Simulation summary

With vdW-DF-cx, we obtain for melonite (nickel ditelluride) a heat of formation of -0.25 eV atom⁻¹. Experiment gives it a formation enthalpy of -21 kcal/mol, or -0.304 eV/atom (298 K).
With BEEF-vdW, we obtain for orthorhombic Cs2ZnSn3Se8 (P2_12_12_1, No. 19) a cell parameter a of 8.034 Å, a unit cell dimension b of 13.600 Å and a cell parameter along the c axis of 18.983 Å. Experiment gives it a = 7.815, b = 12.653, c = 18.375 Å (293 K, diffraction, on the paper's own axes).
With LAK, we obtain for cubic cesium hexabromostannate (lattice parameters and atomic positions from r2SCAN+rVV10) a computed direct gap E_g^dir of 1.98 eV.
With QSGW, we obtain for rock salt lead selenide (Fm-3m, No. 225) (lattice parameters and atomic positions from r2SCAN+rVV10) a computed bandgap of 1.00 eV. Measurements on it find a band gap of 0.27 eV (powder, diffuse reflectance).
Calculations on C15 CaAl2 (Fd-3m) with DFT-LDA yield a cell parameter a of 7.851 Å. Experimentally, it has a = 8.035 Å (MgCu2 type).
Calculations on huntite-type gadolinium iron borate with BLYP yield a cell parameter a of 9.703 Å and a cell parameter along the c axis of 7.800 Å. As measured, it has a = 9.52, c = 7.544 Å (trigonal huntite type, single crystal, 293 K, hexagonal setting, single-crystal X-ray diffraction).
Calculations on orthorhombic Cd4P2I3 (Pbca, No. 61) (lattice parameters and atomic positions from r2SCAN+rVV10) with LC-ωPBE yield a computed direct gap E_g^dir of 7.08 eV.
With r2SCAN0, we obtain for tetragonal Tl2TeBr6 (P4/mnc, No. 128) (lattice parameters and atomic positions from r2SCAN+rVV10) a computed direct gap E_g^dir of 3.62 eV. Experiment gives it an optical gap of 2.06 eV (optical).